Formula, Symmetry, Case, Theory, Remark, Result, experiment
Cd2Hg2ZnS5, R3m, +0.75% biaxial strain in the (0001) plane, r2SCAN, -, "strain energy per atom 0.814 meV/atom; average in-plane normal stress (+ tensile, − compressive) 0.710 GPa", -
TaTiRu4Rh2, P4/mmm, -, PET-OMat-S (machine-learned potential), -, K_0 246 GPa, -
RbBrF2, P63/mmc, -2% biaxial strain in the (0001) plane, PBEsol, -, atomic volume 26.4 Å3/atom, -
RhPdCuAl, F-43m, (111)-plane biaxial strain: +1%, r2SCAN, -, lowest zone-centre optic mode frequency (negative when imaginary) 171.5 cm-1, -
Cs2Rb2K3NaS4, Fmm2, -, r2SCAN, -, static ε_r 9.5, -
Ba2CdCu, R3m, -, PBEsol, -, atomic volume 38.6 Å3/atom, -
ordered Sc0.5Al0.5N, P3m1, pressure: 7.5 GPa, PBE0, -, computed electronic band gap 5.28 eV, -
PdAu3, I4/mmm, -, PET-OMat-S (machine-learned potential), -, E − E(Pmm2) -30.70 meV/atom, -
ordered Rb0.5Li0.5GaS2, I-4, -, r²SCAN+D3(BJ), -, electron effective mass m* 0.37 m0, -
FePd3Al4, P4/mmm, -, HSE06, -, DOS within ~0.2 eV of E_F 0.252 states/eV per atom; G_Hill 85.11 GPa; E_Hill 219.5 GPa; C11 271.2 GPa; C12 115.8 GPa; C13 136.3 GPa, -
HgIn2Te2Se2, P2, -, PBEsol, -, formation enthalpy -0.34 eV/atom, -
ZrSi3Ge4, R3m, -, r2SCAN, -, formation enthalpy 0.12 eV/atom, -
SnGeSi6, P-42m, -, HSE06, -, computed electronic band gap 0.70 eV, -
ordered Sc0.5In0.25Al0.25N, Cmmm, -, PBEsol, doubtful, electron effective mass m* 0.28 m0, -
AlNb4, I4/m, in the unit cell of AlW4, PBEsol, without LO-TO splitting, highest-frequency Γ mode without LO–TO splitting 332 cm-1, -
ScHfO, P4/nmm, -, SevenNet-0 (machine-learned potential), -, K_0 160 GPa, -
Ta4W2Mo3, P-3m1, -, HSE06, -, DOS within ~0.2 eV of E_F 0.552 states/eV per atom, -
cubic perovskite KTaO3, -, +3.6% [001]/[110] shear strain, HSEsol, -, computed electronic band gap 3.46 eV, "unstrained KTaO3 (perovskite, Pm-3m): band gap = 3.6 eV"
ZnMoN2, P63mc, (10-10)-plane biaxial strain: +1%, r2SCAN, -, "DOS within ~0.2 eV of E_F 0.021 states/eV per atom; strain energy per atom 3.836 meV/atom; average in-plane normal stress (+ tensile, − compressive) 5.738 GPa", -
CaGeAs2, I-42d, -, PET-OMat-S+D3(BJ) (machine-learned potential), -, atomic volume 24.7 Å3/atom, -
BBr3, P63/m, pressure: 3 GPa, PBEsol+D3, -, atomic volume 23.7 Å3/atom, BBr3 (P63/m) at ambient pressure: volume = 30.65 Å³/atom (diffraction)
GaAlO3, P21/m, -, HSE06, -, computed electronic band gap 5.30 eV, "GaAlO3 (alloy, R-3c): band gap = 6.45 eV (film, XPS energy-loss onset)"
CdI2-type SiS2, P-3m1, +2.25% uniaxial strain parallel to [11-20], r²SCAN+rVV10, -, "strain energy per atom 5.399 meV/atom; σ (uniaxial, tension positive) 4.150 GPa", -
D03 Cu3Al, -, +1.5% uniaxial strain parallel to [111], PBEsol, -, "DOS within ~0.2 eV of E_F 0.267 states/eV per atom; mean carrier speed at the Fermi energy 11.69 10⁵ m/s; strain energy per atom 2.235 meV/atom; σ (uniaxial, tension positive) 3.967 GPa", -
GaAl2N3, I4/mmm, pressure: 5 GPa, LDA, -, computed smallest valence-to-conduction band gap at the same k-point 3.563 eV, "GaAl2N3 (alloy, P63mc): band gap = 4.87 eV (film, optical transmittance and reflectance)"
NaCeSe2, R-3m, -, LDA+SOC, -, largest on-site spin moment 0.868 μB; magnitude of the largest atomic orbital magnetic moment 1.050 μB, -
Hf2AuNi, Amm2, -, r2SCAN, -, mass density 14.09 g/cm^3; average nearest-neighbour interatomic distance 2.684 Å; a-axis lattice constant 4.191 Å; lattice constant b 3.376 Å; c lattice constant 10.21 Å; average of the 9 shortest interatomic distances from the Au site 2.789 Å, -
tetragonal YSi2, -, (110)-plane biaxial strain: -1.5%, r²SCAN+SOC, -, "DOS within ~0.2 eV of E_F 0.412 states/eV per atom; strain energy per atom 4.596 meV/atom; average in-plane normal stress (+ tensile, − compressive) -2.702 GPa", -
MgTe, R-3m, +2% uniaxial strain parallel to [11-20], r²SCAN+rVV10, -, "strain energy per atom 1.412 meV/atom; σ (uniaxial, tension positive) 0.667 GPa", -
LaScPt2Zn, I-4m2, -1.5% biaxial strain in the (001) plane, r2SCAN, -, lowest zone-centre optic mode frequency (negative when imaginary) 72.23 cm-1, -
Cd4MgZnSe5Te, Cm, "(001) in-plane biaxial strain of -3%, no out-of-plane cell relaxation", HSE06, -, computed electronic band gap 1.76 eV, -
Mn2CoGa, F-43m, (111)-plane biaxial strain: +2.4%, MS-PBEl, -, net magnetization 2.00 μB/atom, "unstrained Mn2CoGa (F-43m): saturation moment per atom = 0.5125 μB (polycrystal, 5 K, SQUID VSM magnetisation)"